Computed values

When BaAl2B2O7 (R32) is measured, the electronic permittivity is 2.46 (in the basal plane, square of the refractive index at the longest measured wavelength). Within PBEsol, BaAl$_2$B$_2$O$_7$ (R32, rhombohedral) is found to have a frequency of the lowest Γ-point optical mode (negative values denote imaginary frequencies) of 30.53 cm^-1, a mean clamped-ion dielectric constant of 2.537, a mean long-wavelength refractive index of 1.593 and a Δn (n$_e$ − n$_o$) of -0.087.
Within PBE, SiGe (Pmma) (+3.6% shear strain between [010] and [100]) is found to have a frequency of the lowest Γ-point optical mode (negative values denote imaginary frequencies) of 98.96 cm^-1.
Within PET-MAD-S 1.6 (machine-learned potential), ZrTa$_7$Si$_8$ (Pmmm, orthorhombic) is found to have a frequency of the lowest Γ-point optical mode (negative values denote imaginary frequencies) of -140.4 cm^-1.
hcp hafnium was studied in PET-MAD-S 1.6 (machine-learned potential), where its frequency of the lowest Γ-point optical mode (negative values denote imaginary frequencies) equals 81.52 cm^-1.
Within MACE-MPA-0 (machine-learned potential), SrMnS$_3$ (P6$_3$mc, hexagonal) is found to have a frequency of the lowest Γ-point optical mode (negative values denote imaginary frequencies) of 13.32 cm^-1.
Within PBE, a nanosheet of MoSeTe (+1.2% equibiaxial in-plane strain) is found to have a frequency of the lowest Γ-point optical mode (negative values denote imaginary frequencies) of 132.5 cm^-1.
BiSbSTe$_2$ (R3m, rhombohedral) was studied in MACE-MPA-0+D3(BJ) (machine-learned potential), where its frequency of the lowest Γ-point optical mode (negative values denote imaginary frequencies) equals 44.07 cm^-1.
hexagonal-diamond germanium was studied in GFN1-xTB (tight binding), where its frequency of the lowest Γ-point optical mode (negative values denote imaginary frequencies) equals 48.44 cm^-1.
MgAg$_2$In (Fm$\bar{3}$m, cubic) was studied in PBE, where its frequency of the lowest Γ-point optical mode (negative values denote imaginary frequencies) equals 79.46 cm^-1.
HfGeN$_2$ (P4/mmm, tetragonal) was studied in MACE-MPA-0 (machine-learned potential), where its frequency of the lowest Γ-point optical mode (negative values denote imaginary frequencies) equals -288.3 cm^-1.
Within EAM (force field), L12 Pd$_3$Au (Pm$\bar{3}$m, cubic) ((110) in-plane biaxial strain of -2%) is found to have a frequency of the lowest Γ-point optical mode (negative values denote imaginary frequencies) of 106.5 cm^-1.
Experimentally, PbTiO3 (P4mm) has an electronic permittivity of 6.25. cubic PbTiO3 (Pm-3m) (started as Pmmm) was studied in PBE, where its frequency of the lowest Γ-point optical mode (negative values denote imaginary frequencies) equals -181.3 cm^-1 and its mean clamped-ion dielectric constant equals 8.534.
When AlN (P63mc) is measured, the electronic permittivity is 4.6 and the refractive index is 2.2 (wurtzite, 300 K). Within LDA, wurtzite AlN (P63mc) is found to have a frequency of the lowest Γ-point optical mode (negative values denote imaginary frequencies) of 238.2 cm^-1, a mean clamped-ion dielectric constant of 4.495, a mean long-wavelength refractive index of 2.120 and a Δn (n$_e$ − n$_o$) of 0.051.
rock-salt AgBr (Fm-3m) (+1% biaxial strain in the (111) plane, other dimensions held) was studied in PBEsol, where its frequency of the lowest Γ-point optical mode (negative values denote imaginary frequencies) equals 78.54 cm^-1.
Within LDA, cubic spinel zinc thioaluminate is found to have a frequency of the lowest Γ-point optical mode (negative values denote imaginary frequencies) of 116.0 cm^-1.
Within GFN1-xTB (tight binding), Ga5AlP5Sb (P3m1) is found to have a frequency of the lowest Γ-point optical mode (negative values denote imaginary frequencies) of 29.45 cm^-1.
Within PET-OMat-S (machine-learned potential), Cu5Cl3Br2 (Immm) is found to have a frequency of the lowest Γ-point optical mode (negative values denote imaginary frequencies) of -73.20 cm^-1.
SnGeO4 (Cmmm) was studied in PBEsol, where its frequency of the lowest Γ-point optical mode (negative values denote imaginary frequencies) equals 116.4 cm^-1.
Within PBE, LiPZr$_2$O$_6$ (P4/mmm, tetragonal) is found to have a frequency of the lowest Γ-point optical mode (negative values denote imaginary frequencies) of -396.9 cm^-1.
Within PBE+SOC, ZnO (zinc oxide) is found to have a frequency of the lowest Γ-point optical mode (negative values denote imaginary frequencies) of 114.4 cm^-1.
Within r2SCAN, NaCl-type lanthanum antimonide ((001) in-plane biaxial strain of +1.5%) is found to have a frequency of the lowest Γ-point optical mode (negative values denote imaginary frequencies) of 104.0 cm^-1.
Within SevenNet-0 (machine-learned potential), A-type gadolinium oxide (under uniaxial strain of -4.5% in the [1$\bar{1}$00] direction, other dimensions fixed) is found to have a frequency of the lowest Γ-point optical mode (negative values denote imaginary frequencies) of 95.89 cm^-1.
marcasite-type RuP2 (Pnnm) (+3% uniaxial strain along [100]) was studied in MACE-MPA-0+D3(BJ) (machine-learned potential), where its frequency of the lowest Γ-point optical mode (negative values denote imaginary frequencies) equals 145.4 cm^-1.
Measurements on AlP (cubic, F-43m) find an electronic permittivity of 7.6. wurtzite aluminum phosphide was studied in LDA, where its frequency of the lowest Γ-point optical mode (negative values denote imaginary frequencies) equals 99.70 cm^-1 and its mean clamped-ion dielectric constant equals 8.462.
ordered Cd$_{0.75}$Zn$_{0.25}$Se (Cm, monoclinic) was studied in PET-MAD-S 1.6 (machine-learned potential), where its frequency of the lowest Γ-point optical mode (negative values denote imaginary frequencies) equals 34.06 cm^-1.
VRuO$_3$ (R32, rhombohedral) was studied in SevenNet-l3i5 (machine-learned potential) (remark: doubtful: it relaxed to a cell whose proportions differ from the given one's by over 8%), where its frequency of the lowest Γ-point optical mode (negative values denote imaginary frequencies) equals 69.11 cm^-1.
In the lab, Ga0.5Al0.5N (alloy, P63mc) shows an electronic permittivity of 4.4 (film, in the basal plane, infrared ellipsometry). ordered Ga$_{0.5}$Al$_{0.5}$N (P3m1, trigonal) (uniaxial strain ε = +2% along [11$\bar{2}$0]) was studied in PBEsol, where its frequency of the lowest Γ-point optical mode (negative values denote imaginary frequencies) equals 180.8 cm^-1, its mean clamped-ion dielectric constant equals 5.163 and its mean long-wavelength refractive index equals 2.272.
ScZnAlO$_4$ (R3m, rhombohedral) ((0001) in-plane biaxial strain of -2%) was studied in MACE-MPA-0 (machine-learned potential), where its frequency of the lowest Γ-point optical mode (negative values denote imaginary frequencies) equals 105.2 cm^-1.
AgInIr4O8 (F-43m) was studied in SevenNet-0 (machine-learned potential), where its frequency of the lowest Γ-point optical mode (negative values denote imaginary frequencies) equals 34.29 cm^-1.
Mg$_2$SnO$_4$ (magnesium orthostannate) (Fd$\bar{3}$m, cubic) (cell parameters taken from Mg$_2$GeO$_4$) was studied in PBEsol, where its frequency of the lowest Γ-point optical mode (negative values denote imaginary frequencies) equals 162.1 cm^-1, its mean clamped-ion dielectric constant equals 3.676, its mean long-wavelength refractive index equals 1.917 and its Δn (n$_e$ − n$_o$) equals 0.000.
Within PET-MAD-S 1.6 (machine-learned potential), InB$_2$Sb$_3$ (Imm2, orthorhombic) is found to have a frequency of the lowest Γ-point optical mode (negative values denote imaginary frequencies) of 64.57 cm^-1.
Ru (ruthenium) was studied in optB88-vdW, where its frequency of the lowest Γ-point optical mode (negative values denote imaginary frequencies) equals 186.1 cm^-1.